Calculations on TiVO4 (space group Pmn2_1) with r2SCAN (remark: the magnetic order is undecided) yield a magnetic moment of 0.2 μB per atom.
With r2SCAN, we obtain for NaHgBi (space group P4/nmm) a magnetic moment of 0.0 μB per atom.
Calculations on Mo3Te3Br (space group R-3) with r2SCAN+rVV10 yield a magnetic moment of 0.0 μB per atom.
Experiment gives TbRh2Ge2 (I4/mmm) a saturation moment per atom of 1.76 μB (in a saturating field, 1.5 K, extraction magnetometry). With r2SCAN, we obtain for TbRh2Ge2 (space group I4/mmm) (remark: 4f moments left out) a magnetic moment of 0.0 μB per atom.
Calculations on LaScS3 (space group Pnma) with r2SCAN+rVV10 yield a magnetic moment of 0.0 μB per atom.
With r2SCAN, we obtain for BaZn2P2 (space group Pnma) a magnetic moment of 0.0 μB per atom.
With r2SCAN, we obtain for V2(PO4)F (space group I41/amd) a magnetic moment of 0.0 μB per atom.
Calculations on Cu2CdO4 (space group Fd-3m) with r2SCAN+rVV10 yield a magnetic moment of 0.6 μB per atom.
With r2SCAN, we obtain for KYSe2 (space group Fd-3m) a magnetic moment of 0.0 μB per atom.
Calculations on Cu2VO3(PO4) (space group Cm) with r2SCAN yield a magnetic moment of 0.0 μB per atom.
Calculations on RbPtIn3Pb (space group Pmm2) with HSE06 yield a magnetic moment of 0.0 μB per atom.
Calculations on ErCuS2 (space group P3m1) with rev-vdW-DF2 (remark: 4f moments left out) yield a magnetic moment of 0.0 μB per atom.
With r2SCAN, we obtain for ZrMnAl (space group Amm2) (remark: the magnetic order is undecided) a magnetic moment of 0.4 μB per atom.
With r2SCAN+U, we obtain for RbNiO2 (space group C2/m) a magnetic moment of 0.0 μB per atom.
Calculations on CsCuCl2 (space group I-42d) with PBE yield a magnetic moment of 0.0 μB per atom.
With r2SCAN, we obtain for cubic Laves phase CaNi2 (remark: the magnetic order is undecided) a magnetic moment of 0.1 μB per atom.
With PBE, we obtain for Cs2CeI6 (space group P4/mnc) a magnetic moment of 0.0 μB per atom.
Calculations on TbPdGe2 (space group Immm) with r2SCAN (remark: 4f moments left out) yield a magnetic moment of 0.0 μB per atom.
With r2SCAN, we obtain for GaGe2O5 (space group C2) a magnetic moment of 0.0 μB per atom.
Calculations on MnCo2Pt (space group P4/mmm) with r2SCAN yield a magnetic moment of 2.0 μB per atom.
With PBE, we obtain for MnFe2IrPt2 (space group P4/mmm) a magnetic moment of 0.0 μB per atom.
With r2SCAN+U, we obtain for PdCrCl6 (space group C2) (remark: the magnetic order is undecided) a magnetic moment of 0.2 μB per atom.
With r2SCAN+rVV10, we obtain for LaI2 (space group P-3m1) a magnetic moment of 0.0 μB per atom.
Calculations on HoMg (space group Pm-3m) with PBE (remark: 4f moments left out) yield a magnetic moment of 0.0 μB per atom.